Simulation summary

LaB₂C₄ (Cmcm) by r2SCAN => cell volume per atom 12 Å³ per atom
NaBa₃Ge₄ (Pmm2) by r2SCAN => cell volume per atom 32 Å³ per atom
Li₃Bi₂ScS₆ (P-3m1) by r2SCAN => cell volume per atom 20 Å³ per atom
Mg₂PaN₃ (C2/m) by r2SCAN => cell volume per atom 13 Å³ per atom
Li₂Pt₂Sn (P3m1) by r2SCAN => cell volume per atom 17 Å³ per atom
pyrite-type ZnSe₂ by r2SCAN => cell volume per atom 21 Å³ per atom
SrPtGe (Pnma) by r2SCAN => cell volume per atom 22 Å³ per atom
Zr₃C₂N (I4/mmm) by r2SCAN => cell volume per atom 13 Å³ per atom
AgSiAs (R3m) by r2SCAN => cell volume per atom 23 Å³ per atom
YRhSn₂ (Cmcm) by r2SCAN => cell volume per atom 22 Å³ per atom
AcSeBr (P2₁/c) by r2SCAN => cell volume per atom 36 Å³ per atom
matlockite-type BaClF by r2SCAN => cell volume per atom 23 Å³ per atom [experiment: volume 23.25 Å³/atom (diffraction)]
Th₂MoC₂ (P2₁/m) by r2SCAN => cell volume per atom 19 Å³ per atom
TiIrSi (Pnma) by r2SCAN => cell volume per atom 14 Å³ per atom
Pt₂NbAl (P6₃/mmc) by r2SCAN => cell volume per atom 16 Å³ per atom
Ba₂Sb₂P₅Br (P2₁/m) by r²SCAN+rVV10 => cell volume per atom 29 Å³ per atom